Computed values

optB88-vdW run on ilmenite-type MgSiO₃(112̄0), thickness t = 9.4 Å finished: ionization potential = 7.16 eV
DFT-PBE run on Ga3Al2AsSb4 (Cm) (remark: doubtful: it includes the strain energy of another functional's geometry) finished: formation energy = -0.20 eV/atom
HSE06@PBE run on GeSiO₄(100) (P2₁), thickness t = 4.3 Å finished: theoretical band gap = 6.25 eV
DFT-PBE run on rutile ZnF₂ (P4₂/mnm), silver-for-zinc substitution, 12.5% Ag doping, +1.6% biaxial strain in the (001) plane finished: lattice constant a = 4.880 Å, lattice constant c = 3.209 Å, mean distance from the doped site to its 6 nearest neighbours = 2.244 Å, change in volume per atom = 2.492 %
SevenNet-l3i5 (machine-learned potential) run on TaNbO5 (P21/m), neutral Ta vacancy, 28-atom cell, from the pure elements finished: formation energy = 17.33 eV
WC run on rock-salt TiN (Fm3̄m), neutral titanium-site vacancy, 32-site supercell, μ_Ti at the Ti-rich limit (remark: doubtful: it includes the strain energy of another functional's geometry) finished: formation energy = 4.24 eV
DFT-PBEsol run on C54-TiSi₂(010), thickness t = 6.1 Å finished: surface energy = 2.15 J/m2
DFT-PBEsol run on CoFe, slab model of the (010) surface, thickness ≈ 10 Å, indexed as {110} in the underlying cubic cell finished: lattice constant a = 2.777 Å, lattice constant b = 3.938 Å, mean distance to the nearest neighbour = 2.390 Å, height between the outermost atoms = 8.133 Å
DFT-PBE run on Tl₂CdSnTe₄(100) (I4̄2m), thickness t = 13.0 Å finished: mean distance to the nearest neighbour = 3.008 Å, distance between the film's outermost nuclei = 11.77 Å, shortest distance between two atoms = 2.783 Å
MACE-MPA-0 (machine-learned potential) run on PtCuSn₂ (Pnnm) finished: volume = 20.1 Å³/atom
vdW-DF2 run on LiNiO₆I (P312) finished: electron effective mass = 2.36 m_e
DFT-PBEsol run on InBr (Cmcm) finished: theoretical widest gap near the Fermi level = 0.782 eV, theoretical gap between filled and empty levels = 0.782 eV [measured: band gap = 2.13 eV (an indirect exciton gap, at 2 K, by wavelength-modulated absorption, on a single crystal)]